Computed values

NbSe$_{2}$I$_{2}$ in C2/m | r2SCAN+D4 | atomic volume 30.9 Å³ per atom
Mg$_{2}$NiGa in F-43m | r²SCAN | atomic volume 15.1 Å³ per atom
BaCu$_{2}$O$_{4}$ in Cmmm | r2SCAN+U | atomic volume 15.9 Å³ per atom
Be$_{3}$ScO$_{3}$F$_{3}$ in R3 | r²SCAN | atomic volume 9.3 Å³ per atom
CsBa3Ca12Nb16O48 in Fm-3 | r²SCAN | atomic volume 12.7 Å³ per atom
ZnBe$_{3}$Se$_{4}$ in Pmm2 | HSE | atomic volume 18.4 Å³ per atom
Al$_{4}$C$_{2}$SeS in I-4 | r²SCAN | atomic volume 15.8 Å³ per atom
beta-NaBH$_{4}$ in P4$_{2}$/nmc | r2SCAN+rVV10 | atomic volume 8.7 Å³ per atom
ZrNbS$_{4}$ in P-3m1 | r2SCAN+rVV10 | atomic volume 21.2 Å³ per atom
LaAuO$_{3}$ in Pbcm | r²SCAN | atomic volume 15.1 Å³ per atom [measured: volume 15.02 Å³/atom (diffraction)]
scheelite-type LuVO$_{4}$ | HSE | atomic volume 11.4 Å³ per atom [measured: LuVO4 (I41/amd): volume 12.80 Å³/atom (298 K, diffraction)]
YZnO2F in R3m | r²SCAN | atomic volume 13.2 Å³ per atom
In$_{4}$Te$_{2}$S in R-3m | r2SCAN+rVV10 | atomic volume 27.6 Å³ per atom
rutile SnO$_{2}$ in P4$_{2}$/mnm | r²SCAN | atomic volume 12.1 Å³ per atom [measured: volume 11.92 Å³/atom (diffraction)]
CoSn in P6/mmm | r²SCAN | atomic volume 17.1 Å³ per atom
NaBiO$_{3}$ in R3c | HSE | atomic volume 13.0 Å³ per atom [measured: NaBiO3 (R-3): volume 14.31 Å³/atom (diffraction)]